Computed values

When HfSiS in P4/nmm is calculated with AM05 (remark: without LO-TO splitting), the highest zone-center phonon is 384 cm-1. We ran DFT (PBE) on willemite-II Si3N4 in I-43d and found that its volume is 9.8 Å³/atom. As measured, Si3N4 (P63/m) has a volume of 10.40 Å³/atom (295 K, diffraction). We ran DFT (PBE) on LiSbSe₂ in R-3m (remark: without LO-TO splitting) and found that its highest zone-center phonon is 232 cm-1. We ran DFT (PBE) on Ge3Si7 in Cm (-1.6% uniaxial strain along [010]) and found that its lattice constant a is 20.44 Å, its lattice constant b is 3.869 Å, its lattice constant c is 5.581 Å, its density is 3.243 g/cm³, its mean distance to the nearest neighbour is 2.383 Å and its shortest distance from Ge to its first shell of neighbours is 2.410 Å. When Pb2TiSnO6 in P4/mmm is calculated with mBJ (remark: doubtful), the hole mass (harmonic mean over directions) is 0.600 m_e. We ran LAK on purple plague (gold dialuminide) and found that its density of states within about 0.2 eV of the Fermi level is 0.294 states/eV per atom and its mean Fermi velocity is 11.31 10⁵ m/s. When YSc₃O₆ (yttrium scandium oxide) in R3 (+2.4% [0001] uniaxial strain) is calculated with SevenNet-0+D3(BJ) (machine-learned potential), the volume is 12.9 Å³/atom. We ran DFT (r2SCAN) on ordered WSi₁.₅Ge₀.₅ in Amm2 (+0.8% isotropic strain within the (001) plane) and found that its lattice constant a is 4.622 Å, its lattice constant b is 4.622 Å, its lattice constant c is 7.874 Å, its density is 10.36 g/cm³, its mean distance to the nearest neighbour is 2.599 Å and its shortest distance from Si to its first shell of neighbours is 2.567 Å. When the Mn-Cu-Ag compound MnCuAg₂ in P4/mmm is calculated with DFT (PBE) (remark: not the ground state), the density is 8.800 g/cm³, the mean distance to the nearest neighbour is 2.737 Å, the lattice constant a is 2.954 Å, the lattice constant c is 7.230 Å and the mean distance from the Ag site to its 12 nearest neighbours is 2.826 Å. We ran DFT (PBE) on BaCd2P2 in P-3m1 and found that its bulk modulus is 51 GPa. We ran PET-OMAD-S (machine-learned potential) on ordered GaP₀.₅Sb₀.₅ in R3m and found that its lowest optical phonon at the zone centre (negative if imaginary) is 56.50 cm⁻¹. When KNaMgF₄ (potassium sodium magnesium fluoride) in I4mm (-2.4% isotropic strain within the (001) plane) is calculated with DFT (PBEsol), the electron effective mass is 0.57 m_e. When Pd2Au3Ag in C2/m (+1% biaxial strain in the (001) plane) is calculated with DFT (r2SCAN), the density of states within about 0.2 eV of the Fermi level is 0.316 states/eV per atom and the mean in-plane stress, positive in tension is 1.891 GPa. When FeNiB₂ (iron nickel boride) in Amm2 (sheared by +1.5% between the [001] and [010] axes) is calculated with DFT (PBEsol), the magnetic moment is 0.23 μB/atom. When Ti5SiN8 in I-4 (+1% uniaxial strain along [100]) is calculated with DFT (PBE), the volume is 12.3 Å³/atom. When MoS₂Se₆W₃ in Pm (+1.5% [010] uniaxial strain) is calculated with PBE+D3(BJ), the energy relative to the unstrained cell is 2.480 meV/atom and the uniaxial stress, positive in tension is 2.791 GPa.